Computed values

Calculations on cubic Bi2Ti2O7 (Fd-3m) with r2SCAN meta-GGA yield an ε_elec from r2SCAN of 7.43.
Calculations on orthorhombic Cs4MgBi2 (Pbca) (temperature: 300) with Boltzmann equation in PET-MAD, on a structure that the potential relaxed and DFT didn't yield a mean lattice thermal conductivity κL at room temperature (BTE, machine learning potential) of 0.24 W/(m·K), a lattice thermal conductivity along the most conductive direction at room temperature from the Boltzmann transport equation with a machine-learned potential of 0.26 W/(m·K), a κL along the lowest-κ direction at room temperature (MLIP, BTE) of 0.21 W/(m·K), a lattice thermal conductivity anisotropy ratio κ_max/κ_min at room temperature (BTE, machine-learned potential) of 1.25, an orientation-averaged phonon thermal conductivity at room temperature excluding phonon-isotope scattering (BTE with MLIP force constants) of 0.24 W/(m·K) and an average phonon linewidth-to-frequency ratio at room temperature from the Boltzmann transport equation with a machine-learned interatomic potential of 7.16 %.
With r2SCAN meta-GGA, we obtain for trigonal BaCa2Te3 (P-3m1) an E_f of -1.96 eV per atom.
With HSE06, on the structure from r2SCAN+U, we obtain for VSbO3 (Pnma) an ε∞ of 6.35.
With r2SCANh, we obtain for PbSeS (Ima2) a calculated smallest direct gap of 1.20 eV, a D_calc of 6.92 g/cm3 and an energy relative to competing phases of 64 meV/atom.
With HSE06 hybrid DFT, we obtain for orthorhombic LaZnO2F (Pnma) a calculated smallest direct gap of 3.87 eV, a D_calc of 6.42 g/cm3 and an energy relative to competing phases of 198 meV/atom.
With Boltzmann equation in r2SCAN+D4, with Ga's mass set to 130, we obtain for trigonal GaAlSi2Se2 (P-3m1) (temperature: 300, mass of: Ga, mass: 130.0) an off-diagonal share of the phonon thermal conductivity at room temperature from r2SCAN Boltzmann transport with one atomic species assigned a different mass of 0.52 %, a relative weight of four-phonon processes in the scattering of heat-conducting phonons at room temperature after changing the mass of one atomic species (r2SCAN Boltzmann transport) of 7.8 %, a phonon MFP at 50% κL accumulation at room temperature from the r2SCAN BTE with the atomic mass of one element modified of 84.6 nm, a lattice thermal conductivity along the a axis at room temperature from the Boltzmann transport equation in r2SCAN with the atomic mass of one element changed of 25.92 W/(m·K), a κL along b at room temperature (r2SCAN, phonon BTE, modified mass for one element) of 25.92 W/(m·K) and a lattice thermal conductivity along the c axis at room temperature (BTE, r2SCAN, one element's mass modified) of 0.74 W/(m·K).
Calculations on the (110) cubic Ru2HfGa surface (Fm-3m) with r2SCAN meta-GGA yield an E_vac − EF of 4.42 eV.
Calculations on NaCu2O3 (Pmmn) with r2SCAN meta-GGA yield a V/N of 11.9 A^3/atom.
Calculations on rhombohedral AlHfTe3 (R-3) with r2SCAN meta-GGA yield a V/N of 32.3 A^3/atom.
With r2SCAN meta-GGA, we obtain for the (130) orthorhombic GdFeNi4 surface (Cmmm) an E_vac − EF of 3.86 eV.
Calculations on C15 Laves phase BaPd2 (Fd-3m) (spin-orbit: if heavy) with r2SCAN meta-GGA yield a r2SCAN electron-phonon resistivity at room temperature in the lowest-resistivity direction, including any SOC correction of 37.28 uOhm cm, a resistivity along the most resistive direction divided by that along the least resistive (r²SCAN, any spin-orbit correction included) of 1.00, a phonon contribution to the resistivity at 77 K from Ziman's formula with the r2SCAN functional and any spin-orbit coupling (SOC) correction of 8.19 uOhm cm, a (1/ρ)(dρ/dT) of the phonon-limited resistivity at room temperature in r2SCAN with any SOC correction of 0.341 % per K, a Drude relaxation time at room temperature (r2SCAN, with any spin-orbit correction) of 33.3 fs and a plasma energy ħω_p (r2SCAN) of 1.98 eV.
With r2SCAN+DMFT at 600 K, paramagnetic, we obtain for layered LiCoO2 (R-3m) (double counting: following, kelvin: 600) a band gap of the paramagnetic state from DMFT of 3.2 eV, a DMFT long-time local moment along one axis in the paramagnetic state, maximum over sites of 0.00 μB and a maximum DMFT instantaneous local moment √⟨m_z²⟩ of 0.91 μB.
Calculations on cubic PaOs2 (Fd-3m) with r2SCAN meta-GGA yield a D_calc of 18.86 g/cm3, an energy relative to competing phases of 49 meV/atom, an energy of cohesion of 7.82 eV per atom and a DOS at EF of 1.90 per eV per atom.
With r2SCAN meta-GGA, we obtain for hexagonal ScVN2 (P6_3/mmc) a net magnetization of 0.00 μ_B/atom.
With r2SCAN meta-GGA, we obtain for the (11-28) surface of ScWC2 (P63/mmc) an E_vac − EF of 4.05 eV.
With DFT (PBEsol), we obtain for hexagonal Lu2SnN (P6_3/mmc) a modulus of rigidity (G) of 74 GPa and an E of 181 GPa.
Calculations on trigonal LaZrNbO6 (P312) with PBE0 yield a calculated smallest direct gap of 6.23 eV, a calculated SOC-corrected band gap of 6.12 eV, a D_calc of 5.40 g/cm3 and an energy relative to competing phases of 62 meV/atom.
With DFT (PBEsol), we obtain for the (30-31) hexagonal Mo4N3H surface (P6_3/mmc) a surface energy γ of 2.33 J m-2.
Calculations on calcite-type GaBO3 (temperature: 300, grain: 20) with DFT (PBEsol) yield a κ_lat,c (300 K, BTE, PBEsol) of 16.48 W/(m·K).
Calculations on tetragonal InGaAl2S4 (I422) with r2SCAN meta-GGA yield a calculated smallest direct gap of 0.20 eV.
With r2SCAN meta-GGA, we obtain for monoclinic Cs5ScWO4(BO3)2 (P2_1) an E_f of -2.50 eV per atom.
Calculations on B19 MoRh (Pmma) with isotropic Eliashberg theory in PBEsol yield an isotropic Migdal–Eliashberg critical temperature of 1.6 K. Experiment gives MoRh (A3, P63/mmc) a superconducting temperature of 1.97 K.
With r2SCAN meta-GGA, we obtain for In6WO12 (R-3) a V/N of 12.3 A^3/atom. Measurements on it find a volume of 12.19 Å³/atom (diffraction).